| Formula | Symmetry | Case | Theory | Result | experimental value |
|---|---|---|---|---|---|
| Sb<sub>4</sub>SSe<sub>3</sub>Te<sub>2</sub> | R3m | - | TASK | electron effective mass m* 0.21 m₀ | - |
| Ti4Co2CuIn4 | P2/m | - | DFT (PBEsol) | density of electronic states g(E) within roughly 0.4 eV on either side of the Fermi level 0.729 states/eV per atom | - |
| K<sub>3</sub>Cl<sub>2</sub>Br | P-3m1 | - | PBEsol+D3 | calculated smallest direct gap 4.688 eV | - |
| Ir<sub>3</sub>Ni<sub>4</sub> | C2/m | - | PET-OMat-S (machine-learned potential) | bulk elastic modulus 257 GPa | - |
| CdSnS | P3m1 | - | HSE06 hybrid DFT | density of electronic states g(E) within roughly 0.2 eV on either side of the Fermi level 0.269 states/eV per atom; mean Fermi speed 8.204 10⁵ m/s | - |
| Fe<sub>4</sub>IrRhSi<sub>2</sub> | P-4m2 | - | HSE06 hybrid DFT | density of electronic states g(E) within roughly 0.2 eV on either side of the Fermi level 0.296 states/eV per atom; spin polarization near the Fermi level 2.81 %; largest local magnetic moment (spin contribution) 3.214 μ_B | - |
| Ba<sub>2</sub>CoZnO<sub>2</sub>S<sub>2</sub> | P3m1 | - | r2SCAN meta-GGA | cell volume per atom 21.1 A^3/atom | - |
| Cu2MoSe4 | I-42m | +2.4% shear strain between [100] and [001] | r2SCAN meta-GGA | calculated smallest direct gap 1.236 eV | - |
| V<sub>6</sub>MnCo | Cmmm | - | r2SCAN+rVV10 | cell volume per atom 12.1 A^3/atom | - |
| barium orthovanadate | R-3m | - | DFT (PBEsol) | cell volume per atom 15.6 A^3/atom | volume = 15.79 Å³/atom (diffraction) |
| CuSn<sub>2</sub>Zn<sub>3</sub>O<sub>6</sub> | P4mm | - | r2SCAN+D3(BJ) | D<sub>calc</sub> 5.495 g/cc; ⟨d<sub>NN</sub>⟩ 2.018 Å; cell parameter a 3.869 Å; c-axis lattice parameter 11.97 Å; mean distance d<sub>avg</sub> of the 4 nearest atoms from the Cu site 1.963 Å | - |
| Co<sub>5</sub>Ni<sub>2</sub> | C2/m | - | N12 | density of electronic states g(E) within roughly 0.2 eV on either side of the Fermi level 1.041 states/eV per atom; spin polarization near the Fermi level -71.71 %; largest local magnetic moment (spin contribution) 1.569 μ_B | - |